When CuSc3 in Immm is calculated with r2SCAN, the formation energy is -0.11 eV per atom.
As measured, CaN2Ta (R-3m) has a formation enthalpy of -643.7 kJ/mol (powder, high-temperature oxide melt drop solution calorimetry). When CaN2Ta in R-3m is calculated with rev-vdW-DF2 (remark: doubtful: it includes the strain energy of another functional's geometry), the formation energy is -1.46 eV per atom.
We ran BEEF-vdW on Ge2In4Sr3 in C2/m (remark: doubtful: it includes the strain energy of another functional's geometry) and found that its formation energy is -0.41 eV per atom.
We ran MACE-MPA-0 (machine-learned potential) on Ag4Hg4Pd in I4/mmm and found that its formation energy is 0.01 eV per atom.
We ran vdW-DF-C09 on Br2SeSr2 in R-3m and found that its formation energy is -2.44 eV per atom.
When Ag4Al4Cd3InSc4 in Immm is calculated with PBEsol, the formation energy is -0.27 eV per atom.
We ran r2SCAN+SOC on CaPPt in P2_13 and found that its formation energy is -1.23 eV per atom.
We ran vdW-DF-cx on CuLaNi3Sc in P3m1 (remark: doubtful: it includes the strain energy of another functional's geometry) and found that its formation energy is -0.26 eV per atom.
When KRbZrCl4Br2 in I-4 is calculated with MS2 (remark: doubtful: it includes the strain energy of another functional's geometry), the formation energy is -2.02 eV per atom.
When C4FeMn3 in Pmm2 is calculated with PBEsol, the formation energy is 0.21 eV per atom.
When MgS (Fm-3m) is measured, the formation enthalpy is -347 kJ/mol, or -1.8 eV/atom (298 K). When magnesium sulfide in P4_2/mnm is calculated with r2SCAN, the formation energy is -1.63 eV per atom.
When Pb3SeTe2 in Pmmn is calculated with PBEsol, the formation energy is -0.42 eV per atom.
When Na2BiInSe4 in P2/m is calculated with r2SCAN+rVV10, the formation energy is -0.92 eV per atom.
When Zr2RuGa3 in P63/mmc is calculated with r2SCAN, the formation energy is -0.65 eV per atom.
We ran PET-OMat-S (machine-learned potential) on MgCd3S2Te2 in Cm and found that its formation energy is -0.69 eV per atom.
We ran MACE-MPA-0 (machine-learned potential) on HfN3Zr2 in P2_1/m and found that its formation energy is -1.78 eV per atom.
We ran r2SCAN+D3(BJ) on a two-dimensional structure of GaSnTe in R-3m (1 layer) and found that its formation energy is -0.16 eV per atom.
We ran HSE06 on Ga2InPSb2 in Cm and found that its formation energy is -0.25 eV per atom.
As measured, GeIr (Pnma) has a formation enthalpy of -66.2 kJ/mol (by direct synthesis calorimetry). When GeIr in Pnma is calculated with PET-OMAD-S (machine-learned potential), the formation energy is -0.34 eV per atom.
We ran r2SCAN+rVV10 on CoHfSi2Zr in C2/m and found that its formation energy is -0.89 eV per atom.
We ran WC on Ni3Fe3Cu2 in Cmmm (remark: doubtful: it includes the strain energy of another functional's geometry) and found that its formation energy is 0.04 eV per atom.
We ran r2SCAN+SOC on SbTe2Ti2 in R-3m (remark: doubtful: it includes the strain energy of another functional's geometry) and found that its formation energy is -0.66 eV per atom.
We ran LDA on a sheet of GeSbTe3 in R3m (1 layer) and found that its formation energy is -0.01 eV per atom.
We ran PET-OMAD-S (machine-learned potential) on Al3GaP2Sb2 in Pm and found that its formation energy is -0.25 eV per atom.
When BaLa8Mg2Sr in I4/mmm is calculated with r2SCAN, the formation energy is 0.02 eV per atom.
When GaRu4Ti5 in P4/mmm is calculated with r2SCAN, the formation energy is -0.75 eV per atom.
We ran r2SCAN on Ga6La2Y in R-3m and found that its formation energy is -0.80 eV per atom.
When Se4SnZr in C2/m is calculated with TM (remark: doubtful: it includes the strain energy of another functional's geometry), the formation energy is -0.86 eV per atom.
Experimentally, Al3Zr2 (Fdd2) has a formation enthalpy of -298 kJ/mol (orthorhombic Al3Zr2 type (oF40), 298 K, solution calorimetry in liquid Al). When Al3Zr2 in Fdd2 is calculated with r2SCAN+rVV10 (remark: doubtful: it includes the strain energy of another functional's geometry), the formation energy is -0.58 eV per atom.
When PdSb2Ti5 in I4/mcm is calculated with HSE06 (remark: doubtful: it includes the strain energy of another functional's geometry), the formation energy is -0.55 eV per atom.
When MnNiSTe in R3m is calculated with LDA (remark: doubtful: it includes the strain energy of another functional's geometry), the formation energy is -0.23 eV per atom.
When SrTaF7 in P21/m is calculated with PBEsol, the formation energy is -3.54 eV per atom.